Computed values

Experiment gives the (10-10) surface of ZnO (P63mc) an ionisation energy of 7.82 eV ((10-10) face). PBE0@PBE predicts that the (10-10) surface of wurtzite ZnO (P63mc) (8.5 Å film) has an ionization energy of 7.77 eV. PBE+D3(BJ) gives a two-dimensional crystal of CdI2 (R-3m) (2 ML) an ionization energy of 6.25 eV. PBEsol gives CdAs(0 1 0) surface (Pbca) (thickness t = 3.9 Å) an ionization energy of 4.62 eV. revPBE predicts that GeSi3(0 0 1) surface (P2/m) (hydrogen-terminated film, 20.1 Å thick) has an ionization energy of 4.34 eV. PBEsol gives B2AlAsSb2(11-20) surface (P3m1) (thickness t = 3.8 Å) an ionization energy of 5.14 eV. PBEsol gives the (11-20) surface of CsNiCl3 (P63/mmc) (14.2 Å film) an ionization energy of 5.30 eV. PBEsol predicts that SnGe2O6(0 0 1) surface (C2/c) (thickness t = 5.3 Å) has an ionization energy of 7.08 eV. PBE predicts that SnGeSSe(1 1 0) surface (Pmc21) (thickness t = 5.8 Å) has an ionization energy of 4.74 eV.